DFT results

According to HSE06, wurtzite Al0.75Sc0.25N with Lu on 2.08% of the cation sites (stress-free, one quasi-random Al35Sc12LuN48 cell) (remark: not checked against measurements) has a cell length a of 3.233 Å and a c lattice parameter of 5.011 Å.
At the r2SCAN level, Y-substituted wurtzite Al0.67Sc0.33N (8.33% cation-site substitution) ((0001) epitaxial film, 0% biaxial strain, alloy modeled by one Al28Sc16Y4N48 SQS) (remark: not checked against measurements) shows a cell length a of 3.329 Å and a c lattice parameter of 5.042 Å.
According to r2SCAN, Gd-substituted wurtzite AlN (25% cation-site substitution) (zero pressure, one Al36Gd12N48 SQS) (remark: not checked against measurements) has a cell length a of 3.293 Å and a c lattice parameter of 5.177 Å.
According to HSE06, polar o-HfO2 with 6.25% of the cations replaced by Yb and 1.56% of the O sites left vacant as compensation (zero pressure, one Hf30Yb2O63 SQS) (remark: not checked against measurements) has a cell length a of 5.255 Å, a unit-cell edge b of 5.047 Å and a c lattice parameter of 5.087 Å.
At the r2SCAN level, wurtzite Al0.75Sc0.25N with 4.17% Ca and 4.17% Zr on the cation sublattice (zero pressure, one Al32Sc12Zr2Ca2N48 SQS) (remark: not checked against measurements) shows a cell length a of 3.276 Å and a c lattice parameter of 5.039 Å.
According to PBEsol, layered hexagonal (held flat) Al0.83Sc0.17N with Ga on 8.33% of the cation sites (stress-free, one quasi-random Al36Sc8Ga4N48 cell) has a cell length a of 3.371 Å and a c lattice parameter of 4.242 Å.
According to r2SCAN, Cu2ScAl (No. 225) has a cell length a of 6.1594 Å. In the lab, Cu2ScAl (Fm-3m) shows a = 6.199 Å.
At the PBEsol level, rock-salt AlN co-doped with 8.33 at.% B and 8.33 at.% Lu (cation basis) (zero pressure, one Al40B4Lu4N48 SQS) (remark: not checked against measurements) shows a cell length a of 4.133 Å.
At the RPBE level, C40 NbSi2 (P6222) shows a cell length a of 4.8346 Å and a unit-cell parameter c of 6.6427 Å. In experiments on NbSi2 (P6222), a = 4.805, c = 6.603 Å (single crystal, single-crystal X-ray diffraction).
According to r2SCAN, wurtzite GaN with Mg on 16.7% of the cation sites and Ge on 16.7% of the cation sites (stress-free, one quasi-random Ga32Mg8Ge8N48 cell) (remark: not checked against measurements) has a cell length a of 3.204 Å and a c lattice parameter of 5.194 Å.
At the LDA level, polar orthorhombic (Pca21) ZrO2 with Gd on 6.25% of the cation sites and compensating vacancies on 1.56% of the O sites ((001) film at +3% biaxial strain, one quasi-random Zr30Gd2O63 cell) (remark: not checked against measurements) shows a cell length a of 5.372 Å, a unit-cell edge b of 5.194 Å and a c lattice parameter of 4.973 Å.
At the r2SCAN+rVV10 level, zinc blende AlN co-doped with 4.17% Mg and 4.17% Ti on the cation sites (zero pressure, one Al44Mg2Ti2N48 SQS) (remark: not checked against measurements) shows a cell length a of 4.388 Å.
According to PBEsol, wurtzite AlN with B on 4.17% of the cation sites ((0001) film at -3% biaxial strain, one quasi-random Al46B2N48 cell) (remark: not checked against measurements) has a cell length a of 2.998 Å and a c lattice parameter of 5.033 Å.
At the r2SCAN+rVV10 level, perovskite SrTiO3 with 1 Ti replaced by Zr in a supercell of 4 formula units (pseudomorphic (110) layer, equibiaxial strain 0%, crystal symmetry P1, pseudocubic axis convention a ≤ b) (remark: not checked against measurements; for one orientation of the dopants) shows an a-axis length of 3.947 Å, a cell parameter along the b axis of 3.952 Å, a unit cell parameter c of 3.953 Å, a cell volume divided by the number of formula units of 61.65 Å³, a mean angle subtended at a shared anion by adjacent octahedral cations of 166.6 ° and a largest cell-angle deviation Δθ_max from 90° of 0.1 °.
According to PBEsol, polar orthorhombic (Pca21) Hf0.5Zr0.5O2 with Ga on 12.5% of the cation sites and compensating vacancies on 3.12% of the O sites ((111) film at +2% biaxial strain, one quasi-random Hf14Zr14Ga4O62 cell) (remark: not checked against measurements; the polar phase is strongly distorted) has a cell length a of 5.269 Å, a unit-cell edge b of 5.034 Å and a c lattice parameter of 5.113 Å.
According to r2SCAN, HfO2 (polar orthorhombic, No. 29) doped with Y and Nb on 12.5% and 12.5% of the cation sites respectively (zero pressure, one Hf24Y4Nb4O64 SQS) (remark: not checked against measurements) has a cell length a of 5.271 Å, a unit-cell edge b of 5.054 Å and a c lattice parameter of 5.087 Å.
According to r2SCAN, polar o-Hf0.5Zr0.5O2 with 6.25% of the cations replaced by Ba and 3.12% of the O sites left vacant as compensation ((111) epitaxial film, -2% biaxial strain, alloy modeled by one Hf15Zr15Ba2O62 SQS) (remark: not checked against measurements) has a cell length a of 5.273 Å, a unit-cell edge b of 5.019 Å and a c lattice parameter of 5.108 Å.
At the r2SCAN+rVV10 level, nitrogen- and fluorine-doped TiO2 anatase (1 N and 1 F in place of oxygen in 16 formula units) (stress-free Pmm2 phase, lowest-energy configuration sampled, parent anatase axes ordered a ≤ b) (remark: not checked against measurements) shows an a-axis length of 3.775 Å, a cell parameter along the b axis of 3.792 Å, a unit cell parameter c of 9.530 Å and a cell volume divided by the number of formula units of 34.11 Å³.
At the HSE06 level, wurtzite Al0.83Sc0.17N with In on 8.33% of the cation sites (stress-free, one quasi-random Al36Sc8In4N48 cell) (remark: not checked against measurements) shows a cell length a of 3.214 Å and a c lattice parameter of 5.067 Å.
According to LDA, La-substituted wurtzite GaN (33.3% cation-site substitution) (zero pressure, one Ga32La16N48 SQS) (remark: not checked against measurements) has a cell length a of 3.394 Å and a c lattice parameter of 5.466 Å.
According to LDA, Mg-substituted wurtzite ZnO (50% cation-site substitution) ((0001) epitaxial film, -2% biaxial strain, alloy modeled by one Zn24Mg24O48 SQS) (remark: not checked against measurements) has a cell length a of 3.151 Å and a c lattice parameter of 5.203 Å.
According to LDA, perovskite SrHfO3 with 2 Sr replaced by Ba in a supercell of 8 formula units (single SQS, zero stress, space group P21/m, pseudocubic axes a ≤ b ≤ c) (remark: not checked against measurements) has an a-axis length of 4.052 Å, a cell parameter along the b axis of 4.057 Å, a unit cell parameter c of 4.075 Å, a cell volume divided by the number of formula units of 66.98 Å³, a mean angle subtended at a shared anion by adjacent octahedral cations of 159.1 ° and a largest cell-angle deviation Δθ_max from 90° of 0.1 °.
According to r2SCAN+rVV10, rutile-structured TiO2 with 1 lanthanum substituted for titanium and 1 interstitially incorporated lithium per 8 formula units (most stable of the configurations tested, unstressed P1 structure, axes as in ideal rutile with a ≤ b) (remark: not checked against measurements; the rutile cell is partly reconstructed) has an a-axis length of 4.891 Å, a cell parameter along the b axis of 4.987 Å, a unit cell parameter c of 3.023 Å, a cell volume divided by the number of formula units of 36.44 Å³ and a largest cell-angle deviation Δθ_max from 90° of 8.6 °.
At the PBEsol level, rutile TiO2 with 1 Al for Ti and 1 interstitial Li in 8 formula units (lowest arrangement found, stress-free, space group P1, the ideal rutile cell's axes a ≤ b) (remark: not checked against measurements) shows an a-axis length of 4.579 Å, a cell parameter along the b axis of 4.677 Å, a unit cell parameter c of 2.917 Å, a cell volume divided by the number of formula units of 31.23 Å³ and a largest cell-angle deviation Δθ_max from 90° of 0.6 °.